1. FeCo3Ge [Cmcm]: r2SCAN meta-GGA total magnetic moment per atom 1.52 μ_B/atom
2. Cs2Li4ReO6 [P-3m1], on the lattice of Cs2Li4UO6: LDA+U total magnetic moment per atom 0.07 μ_B/atom
3. KNp2Te6 [Immm]: DFT-LDA total magnetic moment per atom 0.72 μ_B/atom
4. CoNi4 [I4/m]: HSE12 total magnetic moment per atom 1.07 μ_B/atom
5. IrTl2PO8 [Cmmm]: LAK total magnetic moment per atom 0.15 μ_B/atom
6. IrCr2AsO8 [Cmmm]: DFT (PBEsol) total magnetic moment per atom 0.33 μ_B/atom
7. L10 CoNi [P4/mmm], started as Cmmm: DFT (PBEsol) total magnetic moment per atom 1.16 μ_B/atom [experiment: Co0.5Ni0.5 (alloy, Fm-3m): saturation moment per atom = 1.14 μB]
8. EuAu3Ga [I4mm]: r2SCAN meta-GGA total magnetic moment per atom 1.40 μ_B/atom
9. KGdTe2 [R-3m]: PBEsol+U+SOC total magnetic moment per atom 1.74 μ_B/atom
10. L10 NiFe [P4/mmm], sheared by +3.38% between the [100] and [001] axes: r2SCAN meta-GGA total magnetic moment per atom 1.77 μ_B/atom [experiment: unstrained NiFe (alloy, Fm-3m): saturation moment per atom = 1.64 μB (magnetic induction)]
11. RuCo5 [P-62m]: r2SCAN+rVV10 total magnetic moment per atom 1.67 μ_B/atom
12. CrFBr2 [Immm], lattice parameters set to CrFCl2 values: HSE06 hybrid DFT total magnetic moment per atom 0.75 μ_B/atom